formula & space group & theory & calculated band gap [eV] & measured \\
\hline
cubic AlCsO$_{2}$ & Fd$\bar{3}$m & HSE & 6.1 & - \\
orthorhombic W$_{2}$Na$_{2}$O$_{7}$ & Cmc2$_{1}$ & HSE & 3.6 & - \\
orthorhombic NiTaTe$_{2}$ & Pmna & r2SCAN+rVV10 & 0.0 & - \\
MgMoN2 & P63/mmc & an optimally tuned hybrid with spin-orbit coupling & 1.1 & - \\
monoclinic Mg$_{3}$Te$_{2}$Se & Cc & HSE & 3.1 & - \\
magnesiochromite (Cr$_{2}$MgO$_{4}$) & - & HSE & 4.8 & Cr2MgO4 (Fd-3m): optical gap 1.95 eV (nanostructure, diffuse reflectance) \\
tetragonal AlNaH$_{4}$ & - & HSE & 5.8 & - \\
monoclinic Li2ZrO3 & C2/c & G0W0 with spin-orbit coupling & 6.4 & smallest direct gap 5.5 eV (powder, UV-vis diffuse reflectance) \\
2H-InAs & - & r2SCAN+rVV10 & 0.2 & InAs (wurtzite, P63mc): band gap 0.48 eV (nanostructure, 10 K, polarized photocurrent spectroscopy) \\
monoclinic C$_{6}$ON$_{4}$ & P2$_{1}$/c & evGW0 & 8.6 & - \\
monoclinic C$_{7}$H$_{7}$N$_{2}$SBr & C2/c & HSE & 4.4 & - \\
Ag2GeTeS2 & Cmc21 & r²SCAN & 0.8 & - \\
ilmenite-type MnGeO3 & R-3 & r2SCAN+U & 2.6 & - \\
tetragonal AlIn$_{3}$P$_{4}$ & I$\bar{4}$2m & HSE & 2.0 & AlIn3P4 (alloy, P63mc): band gap 2.05 eV (nanostructure, 300 K, cathodoluminescence) \\
β-KSiH$_{3}$ & - & r²SCAN & 2.7 & - \\
perovskite PdEuH$_{3}$ & - & r²SCAN & 0.0 & - \\
triclinic C$_{4}$H$_{7}$O$_{4}$N$_{7}$ & P$\bar{1}$ & r2SCAN+rVV10 & 1.9 & - \\
tetragonal Mn$_{2}$Ba$_{3}$O$_{7}$ & I4/mmm & r2SCAN+U & 0.8 & - \\
cubic Mn$_{23}$Th$_{6}$ & Fm$\bar{3}$m & r²SCAN & 0.0 & - \\
ThSi2 & P6/mmm & r²SCAN & 0.0 & band gap 0 eV (β, a metal, no gap) \\
monoclinic TaInSr$_{2}$O$_{6}$ & P2$_{1}$/c & HSE & 5.9 & band gap 3.84 eV (powder, diffuse reflectance) \\
tetragonal BiBa$_{4}$SbO & I4mm & HSE & 1.1 & - \\
delafossite InCuO$_{2}$ & R$\bar{3}$m & r²SCAN & 0.7 & - \\
monoclinic Ba$_{2}$O$_{3}$H$_{2}$ & C2/m & r²SCAN & 3.4 & - \\
hexagonal IrFe$_{3}$ & P$\bar{6}$m2 & r²SCAN & 0.0 & - \\
orthorhombic Co$_{5}$B$_{16}$ & Pmma & r²SCAN & 0.0 & - \\
monoclinic SnSi$_{2}$O$_{6}$ & C2/c & an optimally tuned hybrid with spin-orbit coupling & 7.0 & - \\
monoclinic Zn$_{3}$TeS$_{2}$ & Cc & HSE & 2.5 & - \\
trigonal V$_{2}$FeAg$_{2}$KO$_{8}$ & P$\bar{3}$ & r2SCAN+U & 2.1 & - \\
NaCl-type CaTe & - & HSE & 2.3 & optical gap 4.1 eV \\
calcite-type AlBO$_{3}$ & - & HSE & 7.9 & - \\
BaYCuS3 & Cmcm & HSE & 2.1 & - \\